With PBE+D4, we obtain for the (100) surface of Ga₂AlSb₃ [I-4m2, #119] (6.6 Å film) a VBM depth below vacuum of 4.75 eV.
With HSE06@PBE, we obtain for a two-dimensional (2D) nanosheet of 4H-SnS₂ (2 layers) a computed VBM–CBM gap of 2.23 eV. Experimentally, bulk SnS2 (4-layer polytype, P63mc) has a band gap of 2.22 eV (optical absorption).
Calculations on a Sr_Sc center in double perovskite Ba₂ScNbO₆ (1 in 4) with vdW-DF yield a total spin magnetic moment of the cell of 1 μ_B and a largest atomic spin magnetic moment of 0.159 μ_B.
With PBE, we obtain for TiWCo₄ [P-6m2, #187] an a-axis length of 4.711 Å, a cell length c of 7.614 Å, a density of 10.61 g/cm^3, a ⟨dNN⟩ of 2.451 Å and a mean W–neighbor distance (16 nearest neighbors) of 2.776 Å.
With MACE-MPA-0 (machine-learned potential), we obtain for MgCd2ZnTe3Se [P1] a mean atomic volume of 32.5 Å³/atom.
Calculations on Bi substituting for Nb in NbMoS4 [Pmma] (1 in 4) with PBE+D3(BJ) yield a substitutional energy of 5.53 eV.
Calculations on a V_Ge⁰ center (site 1 of 5) in ordered Sn₀.₂₅Ge₀.₆₂₅Si₀.₁₂₅ [R3m, #160] (32-atom cell, from the pure elements) with SCAN (remark: doubtful: it includes the strain energy of another functional's geometry) yield an energy of formation of -0.04 eV.
With PBE, we obtain for ScInAlGaN₄ [P2/m, #10] (remark: doubtful: it includes the strain energy of another functional's geometry) an excess enthalpy over a mechanical mixture of P2/m ScInAl₂N₄ and P2/m ScInGa₂N₄ of 11.95 meV per atom.
With PBE, we obtain for the (100) surface of AuCuBi [P4/nmm] (8.4 Å film) a DOS within ~0.2 eV of EF of 0.363 states/eV per atom.
Calculations on the (11-20) surface of delafossite PtCoO₂ (4.2 Å film) with SevenNet-0 (machine-learned potential) yield a surface energy γ of 0.72 J/m2.
With r2SCAN, we obtain for HfZr₂N₃ [I4/mmm, #139] a DOS within ~0.4 eV of EF of 0.294 states/eV per atom.
With PBE, we obtain for the (11-20) surface of LaYO₃ [P-3m1, #164] (7.5 Å film) an electron affinity (EA) of 0.64 eV.
Calculations on a V_N⁰ center in delta-HfN (32-atom cell) with rVV10 yield a DOS within ~0.4 eV of EF of 0.323 states/eV per atom.
Calculations on a W_Mo⁰ center in WMoSeTe₃ [P3m1, #156] (24-atom cell, from the pure elements) with SevenNet-l3i5 (machine-learned potential) (remark: doubtful: it includes the strain energy of another functional's geometry) yield an energy of formation of 0.48 eV.
Calculations on a two-dimensional (2D) nanosheet of HfSeTe [P3m1, #156] (2 layers) with vdW-DF-cx yield a DOS within ~0.2 eV of EF of 0.198 states/eV per atom.
Calculations on Al2InNP2 [Pm] with PBEsol yield an excess enthalpy over a mechanical mixture of Pm In₃NP₂ and Pm Al₃NP₂ of 24.44 meV per atom.
Calculations on the (010) surface of PdNiGe₂ [P2₁/m, #11] (5.3 Å film) with PET-OMat-S (machine-learned potential) yield a surface energy γ of 1.09 J/m2.
With LDA, we obtain for a V_Te⁰ center in ZrTe₂ [P-3m1, #164] (27-atom cell, Zr-rich) (remark: doubtful: it includes the strain energy of another functional's geometry) an energy of formation of 1.31 eV.
Calculations on a neutral Si interstitial in Sn2Ge3Si3 [Pm] (32-atom cell) with LDA yield a DOS within ~0.4 eV of EF of 0.135 states/eV per atom.
With PBEsol, we obtain for the (100) surface of D0a NbNi₃ (8.4 Å film) a DOS within ~0.2 eV of EF of 0.710 states/eV per atom.
Calculations on Al substituting for Ga (6-fold site) in alpha-Ga4GeO8 [C2/m] (1 in 8) with PBEsol yield a substitutional energy of -2.95 eV.
Calculations on the (11-20) surface of w-BN [P6₃mc, #186] (7.6 Å film) with PBEsol yield an electron affinity (EA) of 2.76 eV. When BN (cubic, F-43m) is measured, the electron affinity is -0.3 eV.
With PBE, we obtain for the (110) surface of EuSrO₂ [P4/mmm, #123] (7.7 Å film) a DOS within ~0.2 eV of EF of 0.657 states/eV per atom, a spin polarisation near the Fermi level of 82.88 % and a largest atomic spin magnetic moment of 6.622 μ_B.
Calculations on the (10-10) surface of H₄NF-I (7.5 Å film) with PW91 (remark: doubtful: it includes the strain energy of another functional's geometry) yield a surface energy γ of 0.19 J/m2.
With vdW-DF-C09, we obtain for a V_Cl⁰ center in PbHCl [P6₃/mmc, #194] (24-atom cell) a DOS within ~0.4 eV of EF of 0.157 states/eV per atom.
With PBE, we obtain for Ti substituting for Bi in LuBi2O4Cl [P4/mmm] (12.5% Ti) a total spin magnetic moment of the cell of 0.999 μ_B and a largest atomic spin magnetic moment of 0.472 μ_B.
Calculations on the (11-20) surface of ordered W₀.₅Mo₀.₅N [P-6m2, #187] (4.3 Å film) with PBE (remark: doubtful: it includes the strain energy of another functional's geometry) yield a surface energy γ of 2.02 J/m2.
Calculations on a Ti_Te⁰ center (next to 3 Ti) in HfTiSe₂Te₂ [P3m1, #156] (24-atom cell, from the pure elements) with PBE+D3(BJ) yield an energy of formation of 2.86 eV.
With rev-vdW-DF2, we obtain for BiSeBr [Pnma, #62] (remark: doubtful: it relaxed to a cell whose proportions differ from the given one's by over 8%) a harmonic average of the effective mass of holes over crystal directions of 0.750 mₑ.
Calculations on a two-dimensional (2D) nanosheet of ordered SnSe₀.₅Te₀.₅ [P2₁/m, #11] (2 layers) with HSE06@PBE yield a computed VBM–CBM gap of 1.23 eV.
With r2SCAN, we obtain for a Se_Cl center in Cu₃TeS₃Cl [R3m, #160] (1 in 4) a substitutional energy of 1.70 eV.
Calculations on a V_Sb⁰ center (next to 3 Ga and 1 In) in In₂GaSb₃ [P3m1, #156] (24-atom cell, from the pure elements) with PBE+D3(BJ) (remark: doubtful: it includes the strain energy of another functional's geometry) yield an energy of formation of 2.32 eV.